DFT results

MoVS3Se (space group P3m1) was studied in PBE+D3(BJ), where its lattice constant a equals 3.179 Å, its lattice constant c equals 11.92 Å, its density equals 5.123 g/cm³, its mean distance to the nearest neighbour equals 2.392 Å, its shortest distance from Mo to its first shell of neighbours equals 2.391 Å and its longest distance from Mo to its first shell of neighbours equals 2.520 Å.
Co4SnP10 (space group R3m) was studied in PBE, where its lattice constant a equals 6.969 Å and its lattice constant c equals 17.45 Å.
Within PBEsol, MoAg (space group P4/mmm) is found to have a lattice constant a of 2.642 Å, a lattice constant c of 4.496 Å, a density of 10.78 g/cm³, a mean distance to the nearest neighbour of 2.642 Å, a shortest distance from Mo to its first shell of neighbours of 2.642 Å and a longest distance from Mo to its first shell of neighbours of 2.923 Å.
Fe3CoMn3 (space group Cm) was studied in PBEsol (remark: doubtful), where its lattice constant a equals 7.661 Å, its lattice constant b equals 3.435 Å, its lattice constant c equals 5.395 Å, its density equals 9.246 g/cm³, its mean distance to the nearest neighbour equals 2.400 Å and its β of the conventional cell equals 98.12 °.
As measured, Al2O3 (corundum, R-3c) has a density of 3.9 g/cm³ (sapphire). Al2O3 (alumina) (space group R-3) was studied in PBEsol, where its lattice constant a equals 4.816 Å, its lattice constant c equals 13.44 Å, its density equals 3.763 g/cm³, its mean distance to the nearest neighbour equals 1.854 Å, its shortest distance from O to its first shell of neighbours equals 1.837 Å and its longest distance from O to its first shell of neighbours equals 2.011 Å.
Within PBEsol, ScCu2GaO4 (space group P312) is found to have a lattice constant a of 5.357 Å, a lattice constant c of 11.39 Å, a density of 5.382 g/cm³, a mean distance to the nearest neighbour of 1.886 Å, a shortest distance from O to its first shell of neighbours of 1.827 Å and a longest distance from O to its first shell of neighbours of 2.121 Å.
As measured, CuAsS (Pnma) has a = 11.356, b = 3.754, c = 5.453 Å (diffraction, on the paper's own axes). As measured, CuAsS (lautite, Pna21) has a density of 4.9 g/cm³ (measured). lautite (CuAsS) was studied in r2SCAN, where its lattice constant a equals 11.34 Å, its lattice constant b equals 3.770 Å, its lattice constant c equals 5.410 Å, its density equals 4.899 g/cm³, its mean distance to the nearest neighbour equals 2.270 Å and its shortest distance from S to its first shell of neighbours equals 2.267 Å.
Within r2SCAN+D3(BJ), ordered WVS2.5Te1.5 (space group Cm) is found to have a lattice constant a of 25.79 Å, a lattice constant b of 3.316 Å, a lattice constant c of 5.738 Å, a density of 6.918 g/cm³, a mean distance to the nearest neighbour of 2.442 Å and a β of the conventional cell of 97.77 °.
ordered In0.5Al0.5N (space group Pmn21) was studied in PBEsol, where its lattice constant a equals 3.296 Å, its lattice constant b equals 5.844 Å, its lattice constant c equals 5.289 Å, its density equals 5.536 g/cm³ and its mean distance to the nearest neighbour equals 1.948 Å.
Within r2SCAN, PdPt2NiSi4 (space group Pm) is found to have a lattice constant a of 5.458 Å, a lattice constant b of 3.515 Å, a lattice constant c of 5.944 Å, a density of 9.723 g/cm³, a mean distance to the nearest neighbour of 2.374 Å and a β of the conventional cell of 90.06 °.
An ultrathin sheet of ordered HfSnTe0.5S1.5Se2 was studied in PBE, where its lattice constant a equals 7.519 Å, its lattice constant b equals 13.64 Å, its mean distance to the nearest neighbour equals 2.590 Å, its height between the outermost atoms equals 3.369 Å, its shortest distance from Hf to its first shell of neighbours equals 2.441 Å and its longest distance from Hf to its first shell of neighbours equals 3.005 Å.
ordered Ge0.25Si0.75O2 (space group P321) ((0001) in-plane biaxial strain of -1%) was studied in PBEsol, where its lattice constant a equals 5.016 Å, its lattice constant c equals 17.67 Å, its density equals 2.458 g/cm³, its mean distance to the nearest neighbour equals 1.636 Å, its shortest distance from O to its first shell of neighbours equals 1.619 Å and its strain normal to the (0001) plane equals 0.264 %.
Experimentally, Fe (Im-3m) has a = 2.866 Å (α, cI2, 298 K) and a density of 7.86 g/cm³ (α (bcc)). Within PBE, bcc iron is found to have a lattice constant a of 2.832 Å, a density of 8.162 g/cm³ and a mean distance to the nearest neighbour of 2.453 Å.
Ba4MnNiO6 (space group Cc) was studied in PBE+U, where its lattice constant a equals 5.871 Å, its lattice constant b equals 11.63 Å, its lattice constant c equals 12.68 Å and its β of the conventional cell equals 94.00 °.
Within PBEsol, Fe6PtNi (space group P4/mmm) is found to have a lattice constant a of 3.915 Å, a density of 10.35 g/cm³ and a mean distance to the nearest neighbour of 2.468 Å.
Experiment gives unstrained CdCl2 (R-3m) a density of 4.05 g/cm³ (298 K). Experiment gives unstrained CdCl2 (hexagonal, R-3m) a = 3.854, c = 17.46 Å. CdCl2 (cadmium chloride) (space group R-3m) ((0001) in-plane biaxial strain of +3%) was studied in PBE+D3(BJ), where its lattice constant a equals 3.973 Å, its lattice constant c equals 16.93 Å, its density equals 3.946 g/cm³, its mean distance to the nearest neighbour equals 2.679 Å, its shortest distance from Cl to its first shell of neighbours equals 2.679 Å and its longest distance from Cl to its first shell of neighbours equals 2.679 Å.
As measured, MnCo2Si (L2_1 Heusler, Fm-3m) at ambient pressure has a = 5.654 Å. Within PBEsol, Heusler MnCo2Si (space group Fm-3m) (at 5 GPa) is found to have a lattice constant a of 5.524 Å, a density of 7.918 g/cm³, a mean distance to the nearest neighbour of 2.392 Å, a shortest distance from Mn to its first shell of neighbours of 2.392 Å, a longest distance from Mn to its first shell of neighbours of 2.392 Å and a change in volume of -1.934 %.
ordered Hf0.5Zr0.5NbO4 (space group P-4m2) ((001) in-plane biaxial strain of -2%) was studied in PBE, where its lattice constant a equals 3.514 Å, its lattice constant c equals 10.44 Å, its density equals 7.515 g/cm³, its mean distance to the nearest neighbour equals 2.034 Å, its shortest distance from Zr to its first shell of neighbours equals 2.053 Å and its longest distance from Zr to its first shell of neighbours equals 2.053 Å.
Within PBEsol, Zr3N2O3 (space group Cmc21) ((100) in-plane biaxial strain of +1%) is found to have a lattice constant a of 3.917 Å, a lattice constant b of 10.80 Å, a lattice constant c of 10.84 Å, a density of 5.065 g/cm³, a mean distance to the nearest neighbour of 2.077 Å and a shortest distance from O to its first shell of neighbours of 2.058 Å.
Within PBEsol, SnHfO3 (space group Pm-3m) is found to have a lattice constant a of 4.094 Å, a density of 8.352 g/cm³, a mean distance to the nearest neighbour of 2.217 Å, a shortest distance from Hf to its first shell of neighbours of 2.047 Å and a longest distance from Hf to its first shell of neighbours of 2.047 Å.
Within PBEsol, BaSnO2S (space group P4/mmm) (under an applied pressure of 2 GPa) is found to have a lattice constant a of 4.215 Å, a lattice constant c of 4.924 Å, a density of 6.076 g/cm³, a mean distance to the nearest neighbour of 2.353 Å, a shortest distance from Ba to its first shell of neighbours of 2.980 Å and a longest distance from Ba to its first shell of neighbours of 3.241 Å.
Experiment gives unstrained Sn (white tin, I41/amd) a density of 7.29 g/cm³ (288 K). Within PBEsol, fcc tin (uniaxial [111] strain of -2.4%) (remark: doubtful: the k-mesh, or the interpolation on it, may be too coarse) is found to have a lattice constant a of 4.742 Å, a density of 7.402 g/cm³, a mean distance to the nearest neighbour of 3.312 Å, a shortest distance from Sn to its first shell of neighbours of 3.312 Å, a longest distance from Sn to its first shell of neighbours of 3.393 Å and a mean transverse strain of 1.272 %.
Li5Cr4FeO10 (space group R-3m) was studied in PBE+U, where its lattice constant a equals 2.970 Å and its lattice constant c equals 72.70 Å.
Within r2SCAN, TiRuNi2Si8 (space group P2/m) (under an applied pressure of 6 GPa) is found to have a lattice constant a of 6.167 Å, a lattice constant b of 3.728 Å, a lattice constant c of 7.420 Å, a density of 4.949 g/cm³, a mean distance to the nearest neighbour of 2.314 Å and a shortest distance from Ru to its first shell of neighbours of 2.452 Å.